First-principles data

formula & symmetry & case & experimental value & functional & result \\
\hline
TaHfC2 & P-6m2 & - & Ta0.5Hf0.5C (alloy, rock salt, Fm-3m): density = 13.6 g/cm³ (X-ray diffraction) & GGA-PBE & density 11.43 g/cm³; mean distance to the nearest neighbour 2.181 Å; lattice constant a 3.778 Å; lattice constant c 4.508 Å; mean distance from the Hf site to its 5 nearest neighbours 2.210 Å \\
Ga3InAlN5 & Cm & - & - & r²SCAN & density 6.668 g/cm³; mean distance to the nearest neighbour 1.998 Å; lattice constant a 10.04 Å; lattice constant b 2.896 Å; lattice constant c 7.665 Å; β of the conventional cell 109.8 ° \\
wurtzite MgS & - & initialized in the wurtzite phase & MgS (Fm-3m): density = 2.7 g/cm³ & GGA-PBEsol & density 2.075 g/cm³; mean distance to the nearest neighbour 2.445 Å; lattice constant a 4.028 Å; lattice constant c 6.420 Å; shortest distance from Mg to another atom 2.445 Å \\
CoCu2Al & Cmmm & - & - & GGA-PBE & density 7.175 g/cm³; mean distance to the nearest neighbour 2.538 Å; lattice constant a 5.077 Å; lattice constant b 7.403 Å; lattice constant c 2.623 Å; mean distance from the Co site to its 12 nearest neighbours 2.593 Å \\
MgCdCu2O4 & Pm & - & - & GGA-PBE & density 5.253 g/cm³; mean distance to the nearest neighbour 2.002 Å; lattice constant a 5.372 Å; lattice constant b 3.362 Å; lattice constant c 5.760 Å; β of the conventional cell 95.08 ° \\
PbSi5C6 & P31m & - & - & GGA-PBE & density 5.016 g/cm³; mean distance to the nearest neighbour 1.922 Å; lattice constant a 5.530 Å; lattice constant c 5.245 Å; mean distance from the Pb site to its 4 nearest neighbours 2.244 Å \\
InAlB2N4 & P3m1 & - & - & rev-vdW-DF2 & density 4.936 g/cm³; mean distance to the nearest neighbour 1.741 Å; lattice constant a 2.907 Å; lattice constant c 10.09 Å; mean distance from the In site to its 3 nearest neighbours 2.025 Å \\
Hf2TiTaN4 & P2/m & - & - & GGA-PBE & density 12.16 g/cm³; mean distance to the nearest neighbour 2.207 Å; lattice constant a 5.406 Å; lattice constant b 3.151 Å; lattice constant c 5.457 Å; β of the conventional cell 109.5 ° \\
Si5Sn & R32 & - & - & GGA-PBEsol & density 4.139 g/cm³; mean distance to the nearest neighbour 2.611 Å; lattice constant a 5.974 Å; lattice constant c 10.09 Å; mean distance from the Si site to its 12 nearest neighbours 2.997 Å \\
HfSi2 & P6422 & - & HfSi2 (Cmcm): density = 8 g/cm³ & GGA-PBE & density 8.001 g/cm³; mean distance to the nearest neighbour 2.682 Å; lattice constant a 4.958 Å; lattice constant c 6.862 Å; mean distance from the Hf site to its 10 nearest neighbours 2.804 Å \\
L10 NiCo & P4/mmm & - & - & GGA-PBEsol & density 9.413 g/cm³; mean distance to the nearest neighbour 2.422 Å; lattice constant a 2.422 Å; lattice constant c 3.536 Å; mean distance from the Co site to its 12 nearest neighbours 2.449 Å \\
Pt4GeSi & P-6 & - & - & GGA-PBEsol & density 16.48 g/cm³; mean distance to the nearest neighbour 2.464 Å; lattice constant a 6.586 Å; lattice constant c 7.090 Å; mean distance from the Pt site to its first shell of neighbours 2.699 Å \\
AlIn5N6 & P31m & - & - & GGA-PBE & density 6.314 g/cm³; mean distance to the nearest neighbour 2.063 Å; lattice constant a 6.064 Å; lattice constant c 5.657 Å; mean distance from the In site to its 4 nearest neighbours 2.184 Å \\
Ba2MgCl4I2 & I4/mmm & - & - & GGA-PBEsol & density 3.554 g/cm³; mean distance to the nearest neighbour 2.669 Å; lattice constant a 7.935 Å; lattice constant c 10.31 Å; mean distance from the Mg site to its 4 nearest neighbours 2.401 Å \\
Ir3ZnN & Pm-3m & - & - & GGA-PBE & density 16.14 g/cm³; mean distance to the nearest neighbour 2.204 Å; lattice constant a 4.071 Å; mean distance from the Zn site to its 12 nearest neighbours 2.879 Å \\
wurtzite ZnO & P63mc & - & density = 5.68 g/cm³ (zincite, from specific gravity), a = 3.249, c = 5.207 Å (wurtzite, 298 K, natural zincite) & GGA-PBEsol & density 5.698 g/cm³; mean distance to the nearest neighbour 1.973 Å; lattice constant a 3.237 Å; lattice constant c 5.226 Å; mean distance from the Zn site to its 4 nearest neighbours 1.975 Å \\
MgSn3O4 & Pm & - & - & GGA-PBEsol & density 4.865 g/cm³; mean distance to the nearest neighbour 2.042 Å; lattice constant a 5.617 Å; lattice constant b 3.318 Å; lattice constant c 8.455 Å; β of the conventional cell 105.8 ° \\
In2Ga3P5 & C2 & - & - & GGA-PBEsol & density 4.470 g/cm³; mean distance to the nearest neighbour 2.394 Å; lattice constant a 12.50 Å; lattice constant b 5.615 Å; lattice constant c 8.846 Å; β of the conventional cell 134.7 ° \\
FeIr6Pd & P4/mmm & - & - & GGA-PBE & density 19.12 g/cm³; mean distance to the nearest neighbour 2.691 Å; lattice constant a 3.857 Å; lattice constant c 7.678 Å; mean distance from the Pd site to its 12 nearest neighbours 2.752 Å \\
Hf3Ru2 & P63/m & - & - & r²SCAN & density 12.50 g/cm³; mean distance to the nearest neighbour 2.613 Å; lattice constant a 6.914 Å; lattice constant c 4.733 Å; mean distance from the Hf site to its 13 nearest neighbours 3.137 Å \\
rhombohedral CsGeBr3 & R3m & - & a = 7.899, c = 9.998 Å (powder X-ray diffraction) & GGA-PBEsol & density 4.472 g/cm³; mean distance to the nearest neighbour 2.867 Å; lattice constant a 7.738 Å; lattice constant c 9.567 Å \\
PbHfO2S & P4/mmm & - & - & GGA-PBE & density 8.453 g/cm³; mean distance to the nearest neighbour 2.340 Å; lattice constant a 4.127 Å; lattice constant c 5.188 Å; mean distance from the Hf site to its 2 nearest neighbours 2.063 Å \\
SnFeH2 & Cmmm & - & - & GGA-PBEsol & density 7.324 g/cm³; lattice constant a 6.261 Å; mean distance from the Sn site to its 7 nearest neighbours 2.321 Å \\
TaWO4 & Cmmm & - & - & GGA-PBE & density 10.17 g/cm³; mean distance to the nearest neighbour 2.012 Å; lattice constant a 7.062 Å; lattice constant b 7.105 Å; lattice constant c 2.791 Å; mean distance from the W site to its 6 nearest neighbours 2.042 Å \\
TaPtGe & P4/nmm & - & - & GGA-PBE & density 14.27 g/cm³; mean distance to the nearest neighbour 2.638 Å; lattice constant a 3.956 Å; lattice constant c 6.675 Å; mean distance from the Pt site to its 9 nearest neighbours 2.775 Å \\
MoCoCuAl6 & I4mm & - & - & LDA & density 4.465 g/cm³; mean distance to the nearest neighbour 2.438 Å; lattice constant a 3.920 Å; lattice constant c 18.41 Å; mean distance from the Co site to its 8 nearest neighbours 2.393 Å \\
β-PbF2 & - & - & density = 7.77 g/cm³ (β, fluorite), a = 5.94 Å (β, fluorite) & GGA-PBE & density 7.560 g/cm³; mean distance to the nearest neighbour 2.596 Å; lattice constant a 5.995 Å; mean distance from the Pb site to its 8 nearest neighbours 2.596 Å \\
CaLaPd4As4 & C2/m & - & - & GGA-PBEsol & density 7.977 g/cm³; mean distance to the nearest neighbour 2.652 Å; lattice constant a 11.13 Å; lattice constant b 4.285 Å; lattice constant c 8.554 Å; β of the conventional cell 112.6 ° \\
SiNiGe & P63/mmc & - & - & GGA-PBEsol & density 6.434 g/cm³; mean distance to the nearest neighbour 2.511 Å; lattice constant a 4.311 Å; lattice constant c 5.112 Å; mean distance from the Si site to its 14 nearest neighbours 2.763 Å \\
VTiGe2 & P-6m2 & - & - & LDA & density 7.010 g/cm³; mean distance to the nearest neighbour 2.589 Å; lattice constant a 2.871 Å; lattice constant c 8.098 Å; mean distance from the V site to its 12 nearest neighbours 2.716 Å \\
NbW3Si4 & Pmm2 & - & - & GGA-PBEsol & density 10.51 g/cm³; mean distance to the nearest neighbour 2.520 Å; lattice constant a 3.086 Å; lattice constant b 7.220 Å; lattice constant c 5.369 Å; mean distance from the Nb site to its 12 nearest neighbours 2.831 Å \\
MoTe2 & Pa-3 & - & MoTe2 (P63/mmc): density = 7.7 g/cm³ & GGA-PBEsol & density 7.943 g/cm³; mean distance to the nearest neighbour 2.746 Å; lattice constant a 6.647 Å; mean distance from the Mo site to its 6 nearest neighbours 2.746 Å \\